Calculated properties

crystal & space group & case & method & remark & result & measured \\
\hline
Zr2CdN & P63/mmc & - & r2SCAN & - & calculated band gap 0.00 eV & - \\
Zr$_{9}$Re$_{4}$P & P6$_{3}$/mmc, hexagonal & - & r2SCAN & - & ratio of the second-greatest to the greatest of the three principal plasma energies 0.70; share of sunlight that a flat surface absorbs 43 %; transmittance of daylight through a film 10 nm thick 18 %; plasmonic quality −ε1/ε2 at 633 nm 0.00; reflectance at 633 nm 54 %; contrast of the reflectance between polarisations at 633 nm 4 points & - \\
CuZn$_{2}$GaTe$_{4}$ & I$\bar{4}$2m, tetragonal & - & r2SCAN's bands fitted to HSE06's (with spin-orbit coupling) & - & band gap of the bands used, in HSE06 with spin-orbit coupling 1.64 eV & - \\
Ag3AsS4 & Pmn21 & - & a fit to the RPA's screening (on r2SCAN's bands) & - & inverse range of the screening 1.27 Å⁻¹ & - \\
AuPO$_{4}$ & C2/c, monoclinic & - & DD-r2SCANH with spin-orbit coupling & - & excess of the least direct gap over the band gap by DD-r2SCANH 0.01 eV & - \\
ordered AlSb$_{0.125}$As$_{0.875}$ & F$\bar{4}$3m, cubic & - & HSE06 & - & energy of formation -0.56 eV/atom & - \\
Hf$_{2}$Ni$_{21}$B$_{6}$ & Fm$\bar{3}$m, cubic & - & r2SCAN, at 300 K with vibrations & - & volume at 300 K with vibrations by r2SCAN 10.03 Å³ per atom & - \\
Zn(N$_{3}$)$_{2}$ & P2$_{1}$/c, monoclinic & - & DD-r2SCANH with spin-orbit coupling & - & excess of the least direct gap over the band gap by DD-r2SCANH 0.39 eV & - \\
Lu$_{5}$Pb$_{3}$(10$\bar{1}$0) slab & P6$_{3}$/mcm, hexagonal & - & r2SCAN & - & surface energy 1.09 J/m2 & - \\
Mg2ZnO3 & Immm & - & HSE06 & - & calculated band gap 4.78 eV & - \\
LaNi$_{2}$In$_{2}$(310) slab & C2/m, monoclinic & NSP calculation & r2SCAN & - & work function 3.80 eV & - \\
CdZn$_{2}$O$_{3}$ & Cc, monoclinic & - & Boltzmann equation in r2SCAN & - & share of the lattice thermal conductivity that is tunnelling between modes at 300 K by the Boltzmann equation in r2SCAN 2.00 %; ratio of the best direction's lattice thermal conductivity to the worst's at 300 K by the Boltzmann equation in r2SCAN 1.20; lattice thermal conductivity in its worst direction at 300 K by the Boltzmann equation in r2SCAN 9.17 W/(m K); mean width of the phonons, as a share of their frequency, at 300 K by the Boltzmann equation in r2SCAN 1.00 %; mean lattice thermal conductivity at 300 K by the Boltzmann equation in r2SCAN 10.15 W/(m K); mean lattice thermal conductivity in r2SCAN at 300 K in grains of 20 nm 3.56 W/(m K) & - \\
RbLa2CuS4 & Cmcm & temperature: 300 & HSE06 & - & lattice thermal conductivity along c at 300 K by the Boltzmann equation in HSE06 1.50 W/(m K) & - \\
Mn$_{5}$O$_{8}$ & C2/m, monoclinic & - & Boltzmann equation in r2SCAN+U & without scattering by spins & ratio of the best direction's lattice thermal conductivity to the worst's at 300 K by the Boltzmann equation in r2SCAN+U 1.72; lattice thermal conductivity in its worst direction at 300 K by the Boltzmann equation in r2SCAN+U 9.59 W/(m K); mean lattice thermal conductivity in r2SCAN+U at 300 K 13.7 W/(m K) & - \\
TbNi₂Ir₃ & P6/mmm & - & isotropic Eliashberg theory in r2SCAN & - & superconducting temperature by isotropic Eliashberg theory 1.5 K & - \\
BeZnSi$_{2}$P$_{4}$ & I$\bar{4}$, tetragonal & - & r2SCAN & - & lattice thermal conductivity along a at 300 K by the Boltzmann equation in r2SCAN 40.56 W/(m K); lattice thermal conductivity along b at 300 K by the Boltzmann equation in r2SCAN 40.56 W/(m K); lattice thermal conductivity along c at 300 K by the Boltzmann equation in r2SCAN 37.65 W/(m K); free path beyond which half of the heat is carried at 300 K by the Boltzmann equation in r2SCAN 501.6 nm; mean lattice thermal conductivity with one isotope of each element at 300 K by the Boltzmann equation in r2SCAN 42.39 W/(m K); share of the heat-carrying phonons' scattering that is by four-phonon collisions at 300 K by the Boltzmann equation in r2SCAN 4.7 % & - \\
Co$_{3}$Sn$_{4}$(001) slab & C2/m, monoclinic & - & r2SCAN & - & surface energy 1.07 J/m2 & - \\
thortveitite (Sc$_{2}$Si$_{2}$O$_{7}$) & C2/m, monoclinic & - & Boltzmann equation in r2SCAN & - & share of the lattice thermal conductivity that is tunnelling between modes at 300 K by the Boltzmann equation in r2SCAN 4.33 %; ratio of the best direction's lattice thermal conductivity to the worst's at 300 K by the Boltzmann equation in r2SCAN 1.10; lattice thermal conductivity in its worst direction at 300 K by the Boltzmann equation in r2SCAN 8.97 W/(m K); mean width of the phonons, as a share of their frequency, in r2SCAN at 300 K 1.7 %; mean lattice thermal conductivity at 300 K by the Boltzmann equation in r2SCAN 9.54 W/(m K) & thermal conductivity 9.3 W/(m K) (polycrystal, 295 K, steady-state thermoreflectance) \\
La3CoZn & Pmc21 & - & r2SCAN & - & density 6.70 g/cm³; energy above competing phases 94 meV/atom; cohesive energy 3.68 eV/atom; states at Fermi level 0.79 per eV per atom & - \\
CeCdV$_{2}$O$_{8}$ & I$\bar{4}$m2, tetragonal & - & r2SCAN+U & - & volume 13.5 Å³/atom & - \\
Tb2SeS2 & Pnma & temperature: 300 & r2SCAN & - & lattice thermal conductivity along c at 300 K by the Boltzmann equation in r2SCAN 2.74 W/(m K) & - \\
Rh & Pm$\bar{3}$m, cubic & - & time-dependent r2SCAN & - & main peak of electron energy loss by TDDFT 29.8 eV & - \\
HgZn$_{2}$Se$_{3}$ & Imm2, orthorhombic & - & HSE06 & - & calculated least direct gap 1.36 eV & - \\
ilmenite MgSnO$_{3}$ & - & - & r2SCANh & without LO-TO splitting & top optical phonon 655 cm-1 & - \\